First-principles data

| formula | symmetry | system | experiment | functional | remark | result |
|---|---|---|---|---|---|---|
| boron carbide | Cm | CB electrons | - | HSE06 + spin-orbit coupling | - | Seebeck coefficient at 600 K (doping 1e+18 per cm³) -685 μV/K; Seebeck coefficient at 600 K (doping 1e+19 per cm³) -487 μV/K; Seebeck coefficient at 600 K (doping 1e+20 per cm³) -293 μV/K; Seebeck coefficient at 600 K (doping 1e+21 per cm³) -126 μV/K |
| GaCoTeO6 | P42nm | T/K = 300 | - | r2SCAN+U | - | cubic forces at classical thermal displacements percent of harmonic 12; four phonon percent of heat carrying phonons scattering 3; tunnelling percent of conductivity 1 |
| rock-salt barium telluride | - | hole transport | - | r2SCAN + spin-orbit coupling | - | Seebeck coefficient at 600 K (doping 1e+18 per cm³) 587 μV/K; Seebeck coefficient at 600 K (doping 1e+19 per cm³) 390 μV/K; Seebeck coefficient at 600 K (doping 1e+20 per cm³) 205 μV/K; Seebeck coefficient at 600 K (doping 1e+21 per cm³) 92 μV/K |
| CoNa4O4 | P-1 | - | - | r2SCAN+U | - | computed band gap 1.95 eV |
| RbIn(SeO4)2 | R-3 | - | - | r2SCAN | - | rms displacement along one axis at 298 K (Rb) 0.169 Å; rms displacement along one axis at 298 K (In) 0.106 Å; rms displacement along one axis at 298 K (Se) 0.103 Å; rms displacement along one axis at 298 K (O) 0.136 Å |
| Bi13O20 | I23 | - | volume 16.32 Å³/atom (diffraction) | r2SCAN | - | volume 16.7 Å³/atom |
| HgCu2SiSe2S2 | C2 | CB electrons | - | HSE06 + spin-orbit coupling | - | Seebeck coefficient at 600 K (doping 1e+18 per cm³) -359 μV/K; Seebeck coefficient at 600 K (doping 1e+19 per cm³) -178 μV/K; Seebeck coefficient at 600 K (doping 1e+20 per cm³) -75 μV/K |
| ZnMg2Te3 | Cc | - | - | r2SCAN and r2SCAN+rVV10 | signs depend on the cell's orientation | ions' part of the Pockels coefficient (r33) -0.10 pm/V; ions' part of the Pockels coefficient (r62) -0.06 pm/V; ions' part of the Pockels coefficient (r11) 0.06 pm/V; ions' part of the Pockels coefficient (r21) -0.10 pm/V; ions' part of the Pockels coefficient (r42) 0.04 pm/V; ions' part of the Pockels coefficient (r23) 0.06 pm/V |